We ran DFT-PBE on Au3Ag (Pmmn) and found that its cell volume per atom is 18.3 Å3/atom.
Experiment gives Ag (Fm-3m) a volume of 16.87 Å³/atom (diffraction). We ran optB86b-vdW on Ag (Im-3m) and found that its cell volume per atom is 17.2 Å3/atom.
We ran DFT (LDA) on Mg₄TeSe₃ (#160) (-1% equibiaxial strain in (0001)) and found that its cell volume per atom is 27.3 Å3/atom.
We ran AM05 on ZrMg₂GeO₆ (#146) and found that its cell volume per atom is 10.8 Å3/atom.